{"compound": "wurtzite cadmium(II) selenide", "system": "based on the r²SCAN-rVV10 crystal structure", "method": "r2SCAN with spin-orbit coupling, by independent particles and with the shift to HSE06's gap, where absorption reaches 1 per μm", "theoretical optical bandgap [eV]": 1.53, "lab value": "band gap = 1.7 eV (300 K)"}
{"compound": "Sn₂SrSe₄", "space_group": "Fdd2, orthorhombic", "system": "based on the r²SCAN-rVV10 crystal structure", "method": "r2SCAN+rVV10 with independent particles and HSE06's gap, where absorption reaches 1 per μm", "remark": "it relaxed far from the starting structure", "theoretical optical bandgap [eV]": 1.96}
{"compound": "chalcopyrite zinc tin diarsenide", "system": "based on the r²SCAN-rVV10 crystal structure", "method": "G0W0 and the Wannier-Mott model, for the lowest exciton, which may be dark or indirect", "remark": "with the binding by the Wannier–Mott model", "theoretical optical bandgap [eV]": 0.68, "lab value": "band gap = 0.7 eV (polycrystal, thermal gap from Arrhenius slope of high-temperature conductivity)"}
{"compound": "SrSeO4", "space_group": "P21/c", "system": "on the r2SCAN structure", "method": "G0W0 and the Bethe-Salpeter equation, for the lowest exciton, which may be dark or indirect", "theoretical optical bandgap [eV]": 5.93}